First-principles data

r²SCAN+rVV10 run on AsGaSi (Imm2, #44) finished: a-axis lattice thermal conductivity at 300 K (r2SCAN, phonon BTE) = 40.01 W m⁻¹ K⁻¹, BTE-calculated b-direction phonon thermal conductivity κph at 300 K in r2SCAN = 31.62 W m⁻¹ K⁻¹, κph ∥ c (300 K, BTE, r2SCAN) = 32.69 W m⁻¹ K⁻¹, phonon mean-free-path at a normalised accumulated thermal conductivity of 0.5 at 300 K (Peierls–Boltzmann equation, r²SCAN) = 217.6 nm, r2SCAN-BTE orientationally averaged lattice thermal conductivity at 300 K in the isotopically pure limit = 35.81 W m⁻¹ K⁻¹, four-phonon contribution to the total scattering rate of heat-carrying phonons at 300 K (BTE, r2SCAN) = 8.3 %
r²SCAN run on ordered Ga0.5Al0.5As0.5P0.5 (R3m, #160) finished: a-axis lattice thermal conductivity at 300 K (r2SCAN, phonon BTE) = 51.58 W m⁻¹ K⁻¹, BTE-calculated b-direction phonon thermal conductivity κph at 300 K in r2SCAN = 51.58 W m⁻¹ K⁻¹, κph ∥ c (300 K, BTE, r2SCAN) = 45.21 W m⁻¹ K⁻¹, phonon mean-free-path at a normalised accumulated thermal conductivity of 0.5 at 300 K (Peierls–Boltzmann equation, r²SCAN) = 282.0 nm, r2SCAN-BTE orientationally averaged lattice thermal conductivity at 300 K in the isotopically pure limit = 50.81 W m⁻¹ K⁻¹, four-phonon contribution to the total scattering rate of heat-carrying phonons at 300 K (BTE, r2SCAN) = 8.2 %
r²SCAN run on BaMnO6Te (P312, #149) (remark: without scattering by spins) finished: a-axis lattice thermal conductivity at 300 K (r2SCAN, phonon BTE) = 9.78 W m⁻¹ K⁻¹, BTE-calculated b-direction phonon thermal conductivity κph at 300 K in r2SCAN = 9.78 W m⁻¹ K⁻¹, κph ∥ c (300 K, BTE, r2SCAN) = 4.84 W m⁻¹ K⁻¹, r2SCAN-BTE orientationally averaged lattice thermal conductivity at 300 K in the isotopically pure limit = 8.23 W m⁻¹ K⁻¹, r2SCAN Boltzmann-transport lattice thermal conductivity κl along the best-conducting direction at 300 K = 9.78 W m⁻¹ K⁻¹
r²SCAN run on fluorite EuF2 (remark: without scattering by electrons or spins) finished: a-axis lattice thermal conductivity at 300 K (r2SCAN, phonon BTE) = 6.17 W m⁻¹ K⁻¹, BTE-calculated b-direction phonon thermal conductivity κph at 300 K in r2SCAN = 6.17 W m⁻¹ K⁻¹, κph ∥ c (300 K, BTE, r2SCAN) = 6.17 W m⁻¹ K⁻¹, r2SCAN-BTE orientationally averaged lattice thermal conductivity at 300 K in the isotopically pure limit = 6.18 W m⁻¹ K⁻¹, r2SCAN Boltzmann-transport lattice thermal conductivity κl along the best-conducting direction at 300 K = 6.17 W m⁻¹ K⁻¹
r²SCAN run on AgF5Mg2 (Cmcm, #63) finished: a-axis lattice thermal conductivity at 300 K (r2SCAN, phonon BTE) = 4.47 W m⁻¹ K⁻¹, BTE-calculated b-direction phonon thermal conductivity κph at 300 K in r2SCAN = 3.13 W m⁻¹ K⁻¹, κph ∥ c (300 K, BTE, r2SCAN) = 3.38 W m⁻¹ K⁻¹, phonon mean-free-path at a normalised accumulated thermal conductivity of 0.5 at 300 K (Peierls–Boltzmann equation, r²SCAN) = 16.1 nm, r2SCAN-BTE orientationally averaged lattice thermal conductivity at 300 K in the isotopically pure limit = 3.67 W m⁻¹ K⁻¹, four-phonon contribution to the total scattering rate of heat-carrying phonons at 300 K (BTE, r2SCAN) = 15.2 %
r²SCAN+rVV10 run on CuGeSe7Y3 (P63, #173) finished: a-axis lattice thermal conductivity at 300 K (r2SCAN, phonon BTE) = 1.52 W m⁻¹ K⁻¹, BTE-calculated b-direction phonon thermal conductivity κph at 300 K in r2SCAN = 1.52 W m⁻¹ K⁻¹, κph ∥ c (300 K, BTE, r2SCAN) = 1.48 W m⁻¹ K⁻¹, phonon mean-free-path at a normalised accumulated thermal conductivity of 0.5 at 300 K (Peierls–Boltzmann equation, r²SCAN) = 31.5 nm, r2SCAN-BTE orientationally averaged lattice thermal conductivity at 300 K in the isotopically pure limit = 1.53 W m⁻¹ K⁻¹, four-phonon contribution to the total scattering rate of heat-carrying phonons at 300 K (BTE, r2SCAN) = 7.9 %
r²SCAN+rVV10 run on CdI2-type Se2Sn finished: a-axis lattice thermal conductivity at 300 K (r2SCAN, phonon BTE) = 9.68 W m⁻¹ K⁻¹, BTE-calculated b-direction phonon thermal conductivity κph at 300 K in r2SCAN = 9.68 W m⁻¹ K⁻¹, κph ∥ c (300 K, BTE, r2SCAN) = 1.49 W m⁻¹ K⁻¹, phonon mean-free-path at a normalised accumulated thermal conductivity of 0.5 at 300 K (Peierls–Boltzmann equation, r²SCAN) = 31.6 nm, r2SCAN-BTE orientationally averaged lattice thermal conductivity at 300 K in the isotopically pure limit = 7.09 W m⁻¹ K⁻¹, four-phonon contribution to the total scattering rate of heat-carrying phonons at 300 K (BTE, r2SCAN) = 5.0 % [experiment: thermal conductivity 6.9 W/(m K) (single crystal, in the basal plane, 300 K, laser flash), thermal conductivity 0.9 W/(m K) (single crystal, along c, 300 K, laser flash)]
r²SCAN run on MgRb2SiTe4 (I-42m, #121) finished: a-axis lattice thermal conductivity at 300 K (r2SCAN, phonon BTE) = 0.64 W m⁻¹ K⁻¹, BTE-calculated b-direction phonon thermal conductivity κph at 300 K in r2SCAN = 0.64 W m⁻¹ K⁻¹, κph ∥ c (300 K, BTE, r2SCAN) = 1.52 W m⁻¹ K⁻¹, phonon mean-free-path at a normalised accumulated thermal conductivity of 0.5 at 300 K (Peierls–Boltzmann equation, r²SCAN) = 10.1 nm, r2SCAN-BTE orientationally averaged lattice thermal conductivity at 300 K in the isotopically pure limit = 0.96 W m⁻¹ K⁻¹, four-phonon contribution to the total scattering rate of heat-carrying phonons at 300 K (BTE, r2SCAN) = 15.5 %
r²SCAN+rVV10 run on BeMgSe2 (I-42d, #122) finished: a-axis lattice thermal conductivity at 300 K (r2SCAN, phonon BTE) = 19.42 W m⁻¹ K⁻¹, BTE-calculated b-direction phonon thermal conductivity κph at 300 K in r2SCAN = 19.42 W m⁻¹ K⁻¹, κph ∥ c (300 K, BTE, r2SCAN) = 17.01 W m⁻¹ K⁻¹, phonon mean-free-path at a normalised accumulated thermal conductivity of 0.5 at 300 K (Peierls–Boltzmann equation, r²SCAN) = 108.1 nm, r2SCAN-BTE orientationally averaged lattice thermal conductivity at 300 K in the isotopically pure limit = 20.45 W m⁻¹ K⁻¹, four-phonon contribution to the total scattering rate of heat-carrying phonons at 300 K (BTE, r2SCAN) = 7.4 %
r²SCAN+rVV10 run on InP3Sr3 (Pnma, #62) finished: a-axis lattice thermal conductivity at 300 K (r2SCAN, phonon BTE) = 1.41 W m⁻¹ K⁻¹, BTE-calculated b-direction phonon thermal conductivity κph at 300 K in r2SCAN = 3.31 W m⁻¹ K⁻¹, κph ∥ c (300 K, BTE, r2SCAN) = 1.69 W m⁻¹ K⁻¹, phonon mean-free-path at a normalised accumulated thermal conductivity of 0.5 at 300 K (Peierls–Boltzmann equation, r²SCAN) = 26.5 nm, r2SCAN-BTE orientationally averaged lattice thermal conductivity at 300 K in the isotopically pure limit = 2.14 W m⁻¹ K⁻¹, four-phonon contribution to the total scattering rate of heat-carrying phonons at 300 K (BTE, r2SCAN) = 6.7 %
r²SCAN+rVV10 run on SnS2 (P21/c) finished: a-axis lattice thermal conductivity at 300 K (r2SCAN, phonon BTE) = 0.78 W m⁻¹ K⁻¹, BTE-calculated b-direction phonon thermal conductivity κph at 300 K in r2SCAN = 0.86 W m⁻¹ K⁻¹, κph ∥ c (300 K, BTE, r2SCAN) = 1.00 W m⁻¹ K⁻¹, phonon mean-free-path at a normalised accumulated thermal conductivity of 0.5 at 300 K (Peierls–Boltzmann equation, r²SCAN) = 17.7 nm, r2SCAN-BTE orientationally averaged lattice thermal conductivity at 300 K in the isotopically pure limit = 0.90 W m⁻¹ K⁻¹, four-phonon contribution to the total scattering rate of heat-carrying phonons at 300 K (BTE, r2SCAN) = 15.8 % [experiment: SnS2 (P-3m1): thermal conductivity 3.45 W/(m K) (nanostructure, 16 nm, in the basal plane, 295 K, microfabricated thermoelectric measurement platform)]
r²SCAN run on AsBCa3O3 (P63/mmc, #194) finished: a-axis lattice thermal conductivity at 300 K (r2SCAN, phonon BTE) = 3.05 W m⁻¹ K⁻¹, BTE-calculated b-direction phonon thermal conductivity κph at 300 K in r2SCAN = 3.05 W m⁻¹ K⁻¹, κph ∥ c (300 K, BTE, r2SCAN) = 3.38 W m⁻¹ K⁻¹, phonon mean-free-path at a normalised accumulated thermal conductivity of 0.5 at 300 K (Peierls–Boltzmann equation, r²SCAN) = 16.0 nm, r2SCAN-BTE orientationally averaged lattice thermal conductivity at 300 K in the isotopically pure limit = 3.20 W m⁻¹ K⁻¹, four-phonon contribution to the total scattering rate of heat-carrying phonons at 300 K (BTE, r2SCAN) = 11.0 %
r²SCAN run on TiGe2O6 (C2/c) finished: a-axis lattice thermal conductivity at 300 K (r2SCAN, phonon BTE) = 2.65 W m⁻¹ K⁻¹, BTE-calculated b-direction phonon thermal conductivity κph at 300 K in r2SCAN = 2.73 W m⁻¹ K⁻¹, κph ∥ c (300 K, BTE, r2SCAN) = 4.85 W m⁻¹ K⁻¹, phonon mean-free-path at a normalised accumulated thermal conductivity of 0.5 at 300 K (Peierls–Boltzmann equation, r²SCAN) = 6.5 nm, r2SCAN-BTE orientationally averaged lattice thermal conductivity at 300 K in the isotopically pure limit = 3.38 W m⁻¹ K⁻¹, four-phonon contribution to the total scattering rate of heat-carrying phonons at 300 K (BTE, r2SCAN) = 29.5 %
r²SCAN run on O6Si2Ti (P42/mnm, #136) finished: a-axis lattice thermal conductivity at 300 K (r2SCAN, phonon BTE) = 14.05 W m⁻¹ K⁻¹, BTE-calculated b-direction phonon thermal conductivity κph at 300 K in r2SCAN = 14.05 W m⁻¹ K⁻¹, κph ∥ c (300 K, BTE, r2SCAN) = 16.82 W m⁻¹ K⁻¹, phonon mean-free-path at a normalised accumulated thermal conductivity of 0.5 at 300 K (Peierls–Boltzmann equation, r²SCAN) = 18.9 nm, r2SCAN-BTE orientationally averaged lattice thermal conductivity at 300 K in the isotopically pure limit = 15.12 W m⁻¹ K⁻¹, four-phonon contribution to the total scattering rate of heat-carrying phonons at 300 K (BTE, r2SCAN) = 4.6 %
r²SCAN run on Ga4O8Sn (C2/m, #12) finished: a-axis lattice thermal conductivity at 300 K (r2SCAN, phonon BTE) = 8.95 W m⁻¹ K⁻¹, BTE-calculated b-direction phonon thermal conductivity κph at 300 K in r2SCAN = 20.32 W m⁻¹ K⁻¹, κph ∥ c (300 K, BTE, r2SCAN) = 12.03 W m⁻¹ K⁻¹, phonon mean-free-path at a normalised accumulated thermal conductivity of 0.5 at 300 K (Peierls–Boltzmann equation, r²SCAN) = 56.4 nm, r2SCAN-BTE orientationally averaged lattice thermal conductivity at 300 K in the isotopically pure limit = 13.99 W m⁻¹ K⁻¹, four-phonon contribution to the total scattering rate of heat-carrying phonons at 300 K (BTE, r2SCAN) = 5.0 %
r²SCAN+rVV10 run on Rb2S2Se (Cmc21, #36) finished: a-axis lattice thermal conductivity at 300 K (r2SCAN, phonon BTE) = 0.91 W m⁻¹ K⁻¹, BTE-calculated b-direction phonon thermal conductivity κph at 300 K in r2SCAN = 0.82 W m⁻¹ K⁻¹, κph ∥ c (300 K, BTE, r2SCAN) = 0.80 W m⁻¹ K⁻¹, phonon mean-free-path at a normalised accumulated thermal conductivity of 0.5 at 300 K (Peierls–Boltzmann equation, r²SCAN) = 15.0 nm, r2SCAN-BTE orientationally averaged lattice thermal conductivity at 300 K in the isotopically pure limit = 0.85 W m⁻¹ K⁻¹, four-phonon contribution to the total scattering rate of heat-carrying phonons at 300 K (BTE, r2SCAN) = 10.8 %
r²SCAN run on B6GaO18Sr6Y (R-3, #148) finished: a-axis lattice thermal conductivity at 300 K (r2SCAN, phonon BTE) = 2.10 W m⁻¹ K⁻¹, BTE-calculated b-direction phonon thermal conductivity κph at 300 K in r2SCAN = 2.10 W m⁻¹ K⁻¹, κph ∥ c (300 K, BTE, r2SCAN) = 2.36 W m⁻¹ K⁻¹, phonon mean-free-path at a normalised accumulated thermal conductivity of 0.5 at 300 K (Peierls–Boltzmann equation, r²SCAN) = 22.7 nm, r2SCAN-BTE orientationally averaged lattice thermal conductivity at 300 K in the isotopically pure limit = 2.20 W m⁻¹ K⁻¹, four-phonon contribution to the total scattering rate of heat-carrying phonons at 300 K (BTE, r2SCAN) = 8.5 %
r²SCAN run on antifluorite Na2O finished: a-axis lattice thermal conductivity at 300 K (r2SCAN, phonon BTE) = 9.96 W m⁻¹ K⁻¹, BTE-calculated b-direction phonon thermal conductivity κph at 300 K in r2SCAN = 9.96 W m⁻¹ K⁻¹, κph ∥ c (300 K, BTE, r2SCAN) = 9.96 W m⁻¹ K⁻¹, phonon mean-free-path at a normalised accumulated thermal conductivity of 0.5 at 300 K (Peierls–Boltzmann equation, r²SCAN) = 18.1 nm, r2SCAN-BTE orientationally averaged lattice thermal conductivity at 300 K in the isotopically pure limit = 9.97 W m⁻¹ K⁻¹, four-phonon contribution to the total scattering rate of heat-carrying phonons at 300 K (BTE, r2SCAN) = 12.0 %
r²SCAN run on LaO4Y (Cm, #8) finished: a-axis lattice thermal conductivity at 300 K (r2SCAN, phonon BTE) = 9.22 W m⁻¹ K⁻¹, BTE-calculated b-direction phonon thermal conductivity κph at 300 K in r2SCAN = 9.22 W m⁻¹ K⁻¹, κph ∥ c (300 K, BTE, r2SCAN) = 6.97 W m⁻¹ K⁻¹, phonon mean-free-path at a normalised accumulated thermal conductivity of 0.5 at 300 K (Peierls–Boltzmann equation, r²SCAN) = 33.3 nm, r2SCAN-BTE orientationally averaged lattice thermal conductivity at 300 K in the isotopically pure limit = 8.52 W m⁻¹ K⁻¹, four-phonon contribution to the total scattering rate of heat-carrying phonons at 300 K (BTE, r2SCAN) = 4.5 %
r²SCAN run on TiSiO4 (Cmmm) finished: a-axis lattice thermal conductivity at 300 K (r2SCAN, phonon BTE) = 19.89 W m⁻¹ K⁻¹, BTE-calculated b-direction phonon thermal conductivity κph at 300 K in r2SCAN = 21.55 W m⁻¹ K⁻¹, κph ∥ c (300 K, BTE, r2SCAN) = 34.88 W m⁻¹ K⁻¹, phonon mean-free-path at a normalised accumulated thermal conductivity of 0.5 at 300 K (Peierls–Boltzmann equation, r²SCAN) = 31.4 nm, r2SCAN-BTE orientationally averaged lattice thermal conductivity at 300 K in the isotopically pure limit = 25.66 W m⁻¹ K⁻¹, four-phonon contribution to the total scattering rate of heat-carrying phonons at 300 K (BTE, r2SCAN) = 6.0 %
r²SCAN run on rh-In2O3 finished: a-axis lattice thermal conductivity at 300 K (r2SCAN, phonon BTE) = 15.96 W m⁻¹ K⁻¹, BTE-calculated b-direction phonon thermal conductivity κph at 300 K in r2SCAN = 15.96 W m⁻¹ K⁻¹, κph ∥ c (300 K, BTE, r2SCAN) = 16.05 W m⁻¹ K⁻¹, phonon mean-free-path at a normalised accumulated thermal conductivity of 0.5 at 300 K (Peierls–Boltzmann equation, r²SCAN) = 112.1 nm, r2SCAN-BTE orientationally averaged lattice thermal conductivity at 300 K in the isotopically pure limit = 16.01 W m⁻¹ K⁻¹, four-phonon contribution to the total scattering rate of heat-carrying phonons at 300 K (BTE, r2SCAN) = 4.3 % [experiment: In2O3 (Ia-3): thermal conductivity 10 W/(m K) (ceramic, 298 K, approximate value), thermal conductivity 10 W/(m K) (300 K)]
r²SCAN+rVV10 run on Cr2SiO4 (Fddd) (remark: without scattering by spins) finished: a-axis lattice thermal conductivity at 300 K (r2SCAN, phonon BTE) = 18.45 W m⁻¹ K⁻¹, BTE-calculated b-direction phonon thermal conductivity κph at 300 K in r2SCAN = 7.86 W m⁻¹ K⁻¹, κph ∥ c (300 K, BTE, r2SCAN) = 23.75 W m⁻¹ K⁻¹, r2SCAN-BTE orientationally averaged lattice thermal conductivity at 300 K in the isotopically pure limit = 16.80 W m⁻¹ K⁻¹, r2SCAN Boltzmann-transport lattice thermal conductivity κl along the best-conducting direction at 300 K = 23.75 W m⁻¹ K⁻¹
r²SCAN run on ordered CuIn0.5Al0.5O2 (P-3m1, #164) finished: a-axis lattice thermal conductivity at 300 K (r2SCAN, phonon BTE) = 12.48 W m⁻¹ K⁻¹, BTE-calculated b-direction phonon thermal conductivity κph at 300 K in r2SCAN = 12.48 W m⁻¹ K⁻¹, κph ∥ c (300 K, BTE, r2SCAN) = 22.86 W m⁻¹ K⁻¹, phonon mean-free-path at a normalised accumulated thermal conductivity of 0.5 at 300 K (Peierls–Boltzmann equation, r²SCAN) = 72.9 nm, r2SCAN-BTE orientationally averaged lattice thermal conductivity at 300 K in the isotopically pure limit = 16.19 W m⁻¹ K⁻¹, four-phonon contribution to the total scattering rate of heat-carrying phonons at 300 K (BTE, r2SCAN) = 10.9 %
r²SCAN run on monoclinic O2Zr (P21/c, #14) finished: a-axis lattice thermal conductivity at 300 K (r2SCAN, phonon BTE) = 9.92 W m⁻¹ K⁻¹, BTE-calculated b-direction phonon thermal conductivity κph at 300 K in r2SCAN = 11.61 W m⁻¹ K⁻¹, κph ∥ c (300 K, BTE, r2SCAN) = 9.03 W m⁻¹ K⁻¹, phonon mean-free-path at a normalised accumulated thermal conductivity of 0.5 at 300 K (Peierls–Boltzmann equation, r²SCAN) = 24.9 nm, r2SCAN-BTE orientationally averaged lattice thermal conductivity at 300 K in the isotopically pure limit = 10.38 W m⁻¹ K⁻¹, four-phonon contribution to the total scattering rate of heat-carrying phonons at 300 K (BTE, r2SCAN) = 4.4 % [experiment: thermal conductivity 7.1 W/(m K) (monoclinic, ceramic, 298 K)]